First-principles data

With LDA (VWN), we obtain for HfPd₂Al (P6₃/mmc) a density of electronic states g(E) within roughly 0.4 eV on either side of the Fermi level of 0.512 states/eV per atom.

With DFT (LDA), we obtain for YTeH (P63/mmc) (remark: without LO-TO splitting) an ω_max(Γ) of 990 cm^-1.

With PET-MAD-S 1.6 (machine-learned potential), we obtain for Pt₄NbV₃ (I4/mmm) a formation energy from the elements of -0.61 eV atom⁻¹.

Calculations on Sr₆SnO₈ (Fm3̄m) with rigid-ion Morse (force field) yield a wavenumber of the lowest-lying optical phonon at the Brillouin zone centre (negative if imaginary) of 77.52 cm^-1.

With DFT-HSE06, we obtain for Mg₂CdZnTe₄ (P4̄m2) (+3% biaxial strain in the (110) plane) a calculated band-gap energy of 2.18 eV.

With DFT-PBEsol, we obtain for Na3As (Pm-3m) (remark: without LO-TO splitting) an ω_max(Γ) of 251 cm^-1.

Calculations on SiTe2 (I-42d) with LMBJ yield a calculated band-gap energy of 1.49 eV.

Calculations on BaSrPt₂As₂ (P3̄m1) with MACE-MPA-0 (machine-learned potential) yield a wavenumber of the lowest-lying optical phonon at the Brillouin zone centre (negative if imaginary) of 49.23 cm^-1.

With DFT-r2SCAN, we obtain for ScGaAl₂N₄ (Cmmm) (-1.5% uniaxial strain along [100]) (remark: without LO-TO splitting) an ω_max(Γ) of 769 cm^-1.

Calculations on Si₃C (P4̄m2) (+0.8% biaxial strain in the (001) plane) with DFT (LDA) yield a density of electronic states g(E) within roughly 0.2 eV on either side of the Fermi level of 0.116 states/eV per atom.

Calculations on LaPtZn (P6̄m2) with PET-OMAD-S (machine-learned potential) (remark: doubtful: it relaxed to a cell whose proportions differ from the given one's by over 8%) yield a G_Hill of 8.79 GPa, an isotropic Young's modulus in the Voigt–Reuss–Hill (VRH) scheme of 25.43 GPa, a C11 of 127.0 GPa, a C12 of 121.3 GPa, a C13 of 62.75 GPa and a C33 of 70.82 GPa.

With DFT-HSE06, we obtain for KNaCdO2 (C2/m) (on the lattice of RbNaCdO2) a calculated minimum vertical band gap of 2.343 eV.

With DFT-r2SCAN, we obtain for FrKI₂ (R3̄m) (-1.5% biaxial strain in the (0001) plane) a total (electronic + ionic) dielectric constant of 5.2.

With DFT-r2SCAN, we obtain for ScTlGeCl₆ (P312) a mean high-frequency relative permittivity of 3.595, a static refractive index n(0) averaged over directions of 1.896 and an optical anisotropy Δn (ne − no) of -0.141.

With DFT-PBEsol, we obtain for La₂PdCuAl₄ (Amm2) a volume per atom of 20.4 Å^3/atom.

Calculations on SrCa₃Ge₂O₈ (Pm) with DFT-r2SCAN (remark: without LO-TO splitting) yield an ω_max(Γ) of 684 cm^-1.

Calculations on Sn₃CGe₂ (I4̄m2) with DFT-PBEsol yield a volume per atom of 23.9 Å^3/atom.

Calculations on Co₂ZnGe (Cmmm) with DFT-HSE06 yield a calculated band-gap energy of 0.00 eV.

Calculations on CuAg₂Sn (I4/mmm) with DFT (LDA) (remark: doubtful) yield a Fermi velocity averaged over the Fermi surface of 10.27 10⁵ m/s.

With OFR2, we obtain for BeZn3Te4 (P-4m2) (-2.4% biaxial strain in the (100) plane) an E_strained − E_unstrained of 12.15 meV atom⁻¹ and an average in-plane stress (tensile positive) of -2.668 GPa.

With r²SCAN0, we obtain for ZnAlPSe (R3m) a calculated band-gap energy of 3.84 eV.

Calculations on BaRh2B2 (I4/mmm) with MS2 yield a density of electronic states g(E) within roughly 0.2 eV on either side of the Fermi level of 0.240 states/eV per atom.

Experimentally, NbPd3 (I4/mmm) has a volume of 14.90 Å³/atom (diffraction). With HISS, we obtain for NbPd₃ (Fmmm) a volume per atom of 15.0 Å^3/atom.

Calculations on Na₂CdPbO₄ (I4̄2m) with SevenNet-0 (machine-learned potential) yield a formation energy from the elements of -1.20 eV atom⁻¹.

Calculations on RbBC (P6₃/mmc) with DFT-PBEsol yield a volume per atom of 12.5 Å^3/atom.

Calculations on Sr₂AlO₃H (I4mm) with DFT-r2SCAN yield a reciprocal of the direction-averaged inverse hole effective mass of 1.245 m0.

Calculations on SrAu₄P₂ (R3̄m) with DFT-PBEsol yield a formation energy from the elements of -0.30 eV atom⁻¹.

With DFT-HSE06, we obtain for Nb₂VCN₂ (Cm) a calculated band-gap energy of 0.00 eV.

Calculations on Ag₂ScGaSe₄ (I4̄) with DFT-PBEsol yield a volume per atom of 25.4 Å^3/atom.

With DFT-PBEsol, we obtain for BaAu₂Zn₂ (I4/mmm) a formation energy from the elements of -0.47 eV atom⁻¹.

Calculations on OsPt₅ (Cmmm) with r²SCAN+rVV10 yield a volume per atom of 14.9 Å^3/atom.

Calculations on TiPt₄Al₃ (I4/mmm) with N12 yield a wavenumber of the lowest-lying optical phonon at the Brillouin zone centre (negative if imaginary) of 43.05 cm^-1.